Computed values

Experiment gives GaAl2N3 (alloy, P63mc) a refractive index of 2.174 (film, in the basal plane, prism coupling at 632.8 nm). With HSE06+BSE, we obtain for GaAl2N3 [I-4m2] a n at 589 nm including e–h interaction of 2.290.
With HSE06, we obtain for SnGe8Si3 [P3m1] a B0 of 74 GPa.
With r²SCAN, we obtain for Ba3Au2Zn2As4 [P-3m1] a cell length a of 4.478 Å, a length of lattice vector c of 16.65 Å, a density ρ of 7.098 g/cc and an average nearest-neighbor distance ⟨dNN⟩ of 2.784 Å.
Calculations on Pd3Au [I4/mmm] (-0.75% biaxial strain in the (100) plane) with LDA (VWN) yield a near-Fermi-level density of states (DOS, window half-width ≈ 0.2 eV) of 1.638 states/eV per atom and a Fermi-surface average of vF of 2.362 10⁵ m/s.
As measured, unstrained ZnSnO3 (R-3) has a band gap of 3.7 eV (powder, optical absorption). With r²SCAN, we obtain for ilmenite ZnSnO3 (+2.4% uniaxial strain along [0001]) a calculated smallest direct gap of 2.234 eV.
With r²SCAN, we obtain for Pd2AuAl3 [P4/mmm] a ρ(300 K) of 9.0 μΩ cm.
With PBEsol, we obtain for AgHg2GaSe4 [I-42m] a B0 of 56 GPa.
Calculations on In2GaN3 [P-3m1] (-1% biaxial strain in the (0001) plane) with PET-OMat-S+D3(BJ) (machine-learned potential) yield a mean atomic volume of 11.5 Å3/atom.
In the lab, InS (Pnnm) shows a volume of 23.29 Å³/atom (diffraction). Calculations on InS [R3m] with rVV10 yield a mean atomic volume of 27.2 Å3/atom.
With rev-vdW-DF2, we obtain for LaYOs2Ge2Si4 [Amm2] a near-Fermi-level density of states (DOS, window half-width ≈ 0.2 eV) of 0.380 states/eV per atom.
Calculations on HfZrCS [R3m] with r²SCAN yield a near-Fermi-level density of states (DOS, window half-width ≈ 0.2 eV) of 0.095 states/eV per atom.
Calculations on ScCu2Si2 [I4/mmm] with vdW-DF2 yield a near-Fermi-level density of states (DOS, window half-width ≈ 0.2 eV) of 0.250 states/eV per atom.
Calculations on CaIrRh [Imma] with MACE-MPA-0 (machine-learned potential) yield a formation energy from the elements of -0.46 eV atom⁻¹.
Calculations on AuCd5 [P-62m] with PBEsol yield a mean atomic volume of 19.5 Å3/atom.
Calculations on NbMo2 [Cmcm] (at 2 GPa) with LDA yield a calculated band gap of 0.00 eV.
When BaGa4 (I4/mmm) is measured, the volume is 22.48 Å³/atom (diffraction). With r²SCAN, we obtain for BaGa4 [I4/mmm] a mean atomic volume of 22.4 Å3/atom.